First-principles data

formula & space group & case & theory & remark & V/N [Å3/atom] & measured \\
\hline
Mg$_3$Cu$_3$As$_4$ & No. 215 & ε$_{biax}$ = +2% in the (001) plane & DFT-PBE & - & 20.8 & - \\
GaAlAs2 & P-4m2 & -1.5% biaxial strain in the (001) plane & GFN1-xTB (tight binding) & - & 22.5 & - \\
HfSSe & No. 156 & - & rev-vdW-DF2 & - & 23.4 & - \\
MgCd2ZnTe4 & I-4 & -0.5% biaxial strain in the (001) plane & PET-OMat-S (machine-learned potential) & - & 33.9 & - \\
Mn$_2$IrCo & No. 12 & pressure: 7.5 GPa & DFT-PBEsol & not the ground state & 11.1 & - \\
Sb$_2$TaReO$_8$ & No. 82 & - & DFT-PBE & - & 13.2 & - \\
GaAl$_2$P$_3$ & No. 156 & ε$_{biax}$ = -1% in the (11$\bar{2}$0) plane & PET-OMAD-S (machine-learned potential) & - & 20.1 & - \\
RuCuAl$_2$ & No. 67 & - & DFT-PBEsol & - & 13.1 & - \\
In12P6As3BiSb2 & P1 & - & DFT-PBE & - & 30.1 & - \\
In3GaN4 & Pm & - & DFT-PBEsol & - & 14.4 & - \\
lithium tetrafluoroborate & No. 63 & - & DFT-PBE & doubtful & 11.7 & LiBF4 (P3121): volume = 12.67 Å³/atom (200 K, diffraction) \\
fcc platinum & - & - & CHGNet 0.3.0 (machine-learned potential) & - & 15.7 & volume = 15.09 Å³/atom (diffraction) \\
β-Si3N4 & P63/m & - & DFT-PBEsol & - & 10.5 & volume = 10.39 Å³/atom (150 K, diffraction) \\
K$_2$TaSbO$_6$ & No. 225 & - & DFT-PBEsol & - & 12.6 & - \\
Na2Mg2CS & P4mm & - & SevenNet-l3i5 (machine-learned potential) & - & 18.1 & - \\
YTlOSe & Pmm2 & +1.6% biaxial strain in the (010) plane & DFT-PBE & - & 30.0 & - \\
Al$_4$Se$_3$S & No. 156 & - & DFT (LDA) & - & 23.2 & - \\
lead tellurite & No. 11 & +1% uniaxial deformation along [010] & DFT-PBEsol & - & 17.1 & unstrained PbTeO3 (C2/c): volume = 17.46 Å³/atom (295 K, diffraction) \\
211 MAX phase Zr$_2$AlC & - & pressure: 3 GPa & DFT (LDA) & - & 16.4 & - \\
AgCu$_2$Al & No. 216 & - & DFT-PBE & - & 14.2 & - \\
CaZnMnO$_4$ & No. 107 & - & SevenNet-l3i5 (machine-learned potential) & - & 11.5 & - \\
Fe$_3$Co$_3$Pd$_2$Ni$_4$ & No. 8 & - & EAM (force field) & - & 11.9 & - \\
PbSrHfNbO6 & F-43m & - & DFT-PBEsol & - & 13.5 & - \\
Al$_2$PAs & No. 115 & +2% uniaxial deformation along [110] & r2SCAN+rVV10 & - & 21.7 & - \\